First-principles data

We ran HSE on rhombohedral Cs₂K₂ZnBi₂ (R-3m) and found that its volume is 50.7 Å³ per atom.
When Sr4Ag4AsPBi2 (P3m1) is calculated with r²SCAN, the volume is 27.3 Å³ per atom.
We ran SevenNet-l3i5 (machine-learned potential) on orthorhombic Ru₂Co₃Ag₃ (Pmm2) and found that its volume is 14.3 Å³ per atom.
When TaNbWMo (F-43m) (+0.75% uniaxial strain along [001]) is calculated with HSE, the volume is 16.6 Å³ per atom.
We ran BEEF-vdW on MgLiP (P4/nmm) and found that its volume is 15.9 Å³ per atom.
When tetragonal Mn₂FePtPd₂ (P4mm) is calculated with r2SCAN+rVV10 (remark: not the ground state), the volume is 14.5 Å³ per atom.
We ran HISS on tetragonal RhCo₃Ni₂Al₆ (I4/mmm) (remark: doubtful) and found that its volume is 12.2 Å³ per atom.
We ran r²SCAN on rhombohedral AgRh₂CoAl₄ (R-3m) and found that its volume is 13.5 Å³ per atom.
We ran MS2 on InMnGaBr6 (P312) and found that its volume is 31.9 Å³ per atom.
We ran HSE on tetragonal Ti₄CuNi (P4/mmm) (at 2 GPa) and found that its volume is 14.7 Å³ per atom.
We ran optB88-vdW on Nb6Pd3Au (Amm2) and found that its volume is 17.2 Å³ per atom.
We ran r2SCAN+SOC on trigonal Y₃Zn₂Ga (P-3m1) (+1.6% biaxial strain in the (0001) plane) and found that its volume is 23.3 Å³ per atom.
We ran GGA-PBEsol on tetragonal Fe₆GaGe (P4/mmm) (+3% biaxial strain in the (001) plane) and found that its volume is 11.7 Å³ per atom.
We ran PET-OMat-S (machine-learned potential) on rhombohedral CdMgSSe (R3m) and found that its volume is 26.4 Å³ per atom.
We ran r²SCAN on tetragonal Nb₃Zn₂ (I4/mmm) and found that its volume is 16.8 Å³ per atom.
We ran LAK on cubic perovskite barium bismuthate and found that its volume is 17.2 Å³ per atom. Experimentally, BaBiO3 (C2/m) has a volume of 16.35 Å³/atom (diffraction).
We ran r²SCAN on trigonal Ge₆O (P-31m) and found that its volume is 17.3 Å³ per atom.
When orthorhombic BeCu₂PbSe₄ (Fmm2) is calculated with GGA-PBEsol, the volume is 21.8 Å³ per atom.
We ran SevenNet-0 (machine-learned potential) on Sc2SiSe (R-3m) (+1.5% uniaxial strain along [11-20]) and found that its volume is 20.8 Å³ per atom.
We ran r2SCAN+D3(BJ) on trigonal HfZr₃STe₇ (P3m1) (at 3 GPa) and found that its volume is 27.3 Å³ per atom.
When tetragonal PuSb (plutonium monoantimonide) (P4/mmm) is calculated with r²SCAN (remark: doubtful: it relaxed to a cell whose proportions differ from the given one's by over 8%), the volume is 27.1 Å³ per atom. Experiment gives PuSb (Fm-3m) a volume of 30.15 Å³/atom (diffraction).
When cubic Sc₂IrZn (Fm-3m) is calculated with WC, the volume is 17.0 Å³ per atom.
We ran GGA-PBEsol on tetragonal La₂Pd₄GaAl₃ (P-4m2) and found that its volume is 19.2 Å³ per atom.
When SbGaCl6 (R-3) is calculated with r²SCAN, the volume is 24.4 Å³ per atom. As measured, SbGaCl6 (P21/c) has a volume of 29.48 Å³/atom (diffraction).
We ran HSE on hexagonal Y₃RuSn₃Ge₂ (P-62m) and found that its volume is 22.2 Å³ per atom.
We ran PET-MAD-S 1.6 (machine-learned potential) on monoclinic PbLaAlS₄ (P2₁/m) and found that its volume is 24.6 Å³ per atom.
We ran PET-OMAD-S (machine-learned potential) on Sc5RhAg4 (P4/mmm) and found that its volume is 18.6 Å³ per atom.
We ran HSE on monoclinic Zr₄Pt₂NiPd (Pm) (-0.8% biaxial strain in the (001) plane) and found that its volume is 18.3 Å³ per atom.
We ran r²SCAN on trigonal PbNi₂Cl₆ (P-31m) and found that its volume is 23.4 Å³ per atom.
We ran GGA-PBEsol on CoTi2S4 (C2/m) (at 2 GPa) and found that its volume is 14.6 Å³ per atom.
We ran HISS on CrCu7 (Fm-3m) and found that its volume is 12.6 Å³ per atom.
When monoclinic CdClI (P2₁/m) (+1.2% uniaxial strain along [001]) is calculated with HSE06+D3, the volume is 32.7 Å³ per atom.